Q: What does rev-vdW-DF2 give for CaGa2ZrO6 [I-42m] (at 5 GPa)?
A: The calculated minimum direct band gap is 2.707 eV.

Q: What does optB86b-vdW give for TiMoSe4 [#187] (uniaxial strain ε = +0.75% along [0001])?
A: The calculated band gap is 0.0 eV.

Q: What does CHGNet 0.3.0 (machine-learned potential) give for Fe2O3 (diiron trioxide) [#167] (+2% [11-20] uniaxial strain, lateral dimensions fixed)?
A: The strain energy is 2.697 meV atom⁻¹ and the uniaxial stress (tension positive) is 4.030 GPa.

Q: What does AM05 give for Sc2RuFeO6 [Pmm2] (remark: doubtful)?
A: The net spin moment is 0.3 Bohr magnetons per atom.

Q: What does GGA-PBEsol give for ordered Ga0.75Al0.25As [#8] (uniaxial strain ε = +1.5% along [001])?
A: The mean atomic volume is 23 Å3/atom.

Task: estimate the PBE+D3(BJ) result for Y2S2Se [#164] (remark: without LO-TO splitting).
Answer: highest Γ-point phonon frequency 303 cm⁻¹

Q: What does GGA-PBE give for Au3Zn2 [#166]?
A: The formation energy per atom is -0.1 eV atom⁻¹.

Task: estimate the GFN1-xTB (tight binding) result for GeC (germanium carbide) [#156].
Answer: θD from elastic constants 623.6 K

Task: estimate the r2SCAN meta-GGA result for C54 titanium disilicide [#70] (biaxially strained by +1.5% in the (010) plane).
Answer: calculated band gap 0.0 eV
As measured, unstrained TiSi2 (face-centred orthorhombic, Fddd) has a band gap of 0 eV (a metal, no gap).

Task: estimate the EAM (force field) result for Ti7Cu3Al4 [#99] (biaxially strained by -2% in the (001) plane).
Answer: strain energy 2.493 meV atom⁻¹ and direction-averaged in-plane stress σip (positive for tension) -1.350 GPa

Task: estimate the PBE+D3(BJ) result for SnSSe [P3m1] (on the lattice of GeSSe).
Answer: G_VRH 33.16 GPa, Hill-averaged Young's modulus 86.39 GPa, c12 63.40 GPa, c13 34.90 GPa and c33 83.42 GPa

Task: estimate the GGA-PBEsol result for AuCu3 [#166].
Answer: mean atomic volume 13 Å3/atom
When AuCu3 (Pm-3m) is measured, the volume is 13.08 Å³/atom (diffraction).